With DFT (PBE), we obtain for SnWO5 [Pm] (-3.6% uniaxial strain along [001]) a longest center-to-vertex distance in the W coordination polyhedron of 2.048 Å and an average transverse strain of 0.545 %. Calculations on a sheet of WMoS2Se2 (+1.6% uniaxial strain along a shortest lattice vector) with GFN1-xTB (tight binding) yield a strain energy E_s of 2.199 meV/atom and a uniaxial stress (tension positive) of 1.390 N/m. With Tersoff (force field), we obtain for ordered Ge₀.₃₇₅Si₀.₆₂₅ [Pm] ([100] axis strained by -2.4%, remaining dimensions unchanged) a strain energy E_s of 6.499 meV/atom and an applied uniaxial stress (σ > 0 for tension) of -4.147 GPa. Calculations on InGaAl₂N₄ [P-42m] (+6.75% shear, axes [110] and [001]) with r2SCAN+D3(BJ) yield a lowest Γ-point phonon frequency excluding acoustic modes (imaginary reported as negative) of 159.6 cm^-1, an average high-frequency dielectric constant of 5.229 and a polarization-averaged long-wavelength refractive index of 2.287. With GFN1-xTB (tight binding), we obtain for Si₄GeC₂Sn [Pm] (biaxial ε_∥ = +4.5%, (100) plane) a N(E) within ~0.2 eV of E_F of 0.243 states/eV per atom, a strain energy E_s of 28.84 meV/atom and a half-trace of the in-plane stress tensor (compression negative) of 5.683 GPa. Calculations on Sr₂HfPbO₆ [P4/mmm] with PET-OMat-S (machine-learned potential) yield an average volume per atom of 14.9 A^3/atom. With PET-MAD-S 1.6+D3(BJ) (machine-learned potential), we obtain for Li₂TiWF₁₂ [R-3m] a lowest Γ-point phonon frequency excluding acoustic modes (imaginary reported as negative) of -49.30 cm^-1. With DFT (PBE), we obtain for MgZnSn₂O₆ [R3] a theoretical E_g (direct) of 2.150 eV. Calculations on InGa₂Al₂N₅ [Cm] (uniaxial strain ∥ [001]: +1.6%) with DFT (PBEsol) (remark: doubtful) yield a harmonic average of the effective mass of holes over crystal directions of 0.927 mₑ. When unstrained Cu3AsS4 (Pmn21) is measured, the volume is 18.46 Å³/atom (diffraction). With PBEsol+D3(BJ), we obtain for enargite Cu₃AsS₄ (biaxial ε_∥ = -0.8%, (001) plane) an average volume per atom of 17.2 A^3/atom. Experiment gives HfN (Fm-3m) a plasma energy of 8.01 eV (film, 295 K, Drude-Lorentz fit to published optical spectra). With DFT-LDA, we obtain for rock-salt HfN [Fm-3m] (at 3 GPa) a N(E) within ~0.2 eV of E_F of 0.288 states/eV per atom, a mean carrier speed at the Fermi energy of 11.40 10⁵ m/s, a directionally averaged bare plasma frequency of 9.570 eV and an orientationally averaged ρλ figure of merit of 6.354 10⁻¹⁶ Ω m². With WC, we obtain for WMoGeSi₃ [Amm2] an average volume per atom of 13.8 A^3/atom. Calculations on GeSi4C5 [P3m1] (-0.5% biaxial strain in the (0001) plane) with DFT (PBEsol) yield a harmonic average of the effective mass of holes over crystal directions of 0.559 mₑ, a strain energy E_s of 0.917 meV/atom and a half-trace of the in-plane stress tensor (compression negative) of -2.813 GPa. Experimentally, InS (Pnnm) has a band gap of 1.9 eV (single crystal, 300 K, optical measurements). Calculations on indium(II) sulfide [C2/m] with GW (G0W0@PBE) yield a theoretical bandgap of 1.29 eV. With DFT (PBE), we obtain for MnFeAu₂ [Pmmm] a theoretical bandgap of 0.00 eV. With LAK, we obtain for La2TiFeO6 [Fm-3m] a N(E) within ~0.2 eV of E_F of 0.247 states/eV per atom, a degree of spin polarisation around E_F of -98.28 % and a maximum atom-resolved spin moment of 3.842 μB. With PET-OMat-S (machine-learned potential), we obtain for BVO4 [I-4] an average volume per atom of 15.0 A^3/atom. Calculations on HfCoSi [F-43m] (external pressure of 16 GPa) with DFT (PBE) yield a magnetic moment of 0.28 Bohr magnetons per atom. With DFT (PBEsol), we obtain for a freestanding sheet of Zn₂PI (remark: doubtful) an EA of 2.76 eV. Calculations on SnGeSSe₃ [P3m1] with PBE+D3(BJ) yield an average volume per atom of 23.1 A^3/atom. Calculations on a freestanding sheet of ordered In₀.₅Ga₀.₅Te with revTPSS (remark: doubtful) yield an EA of 3.88 eV. Calculations on Co₂ZrO₅ [Cmcm] with PBE+U yield an enthalpy of formation of -2.14 eV/atom. When unstrained HgGa2S4 (defect chalcopyrite, I-4) is measured, a = 5.507, c = 10.23 Å (298 K) and the density is 5 g/cm³. Calculations on defect chalcopyrite mercury gallium sulfide (uniaxial strain ∥ [001]: +2%) with DFT (PBEsol) yield a unit-cell parameter a of 5.469 Å, a lattice constant c of 10.44 Å, a D_calc of 4.982 g cm⁻³, an average nearest-neighbor distance of 2.324 Å, a minimum distance from Ga to its nearest neighbors of 2.288 Å and a longest center-to-vertex distance in the Ga coordination polyhedron of 2.292 Å. With r2SCAN meta-GGA, we obtain for Ni₂CoIn₃ [Cmmm] an average volume per atom of 17.0 A^3/atom.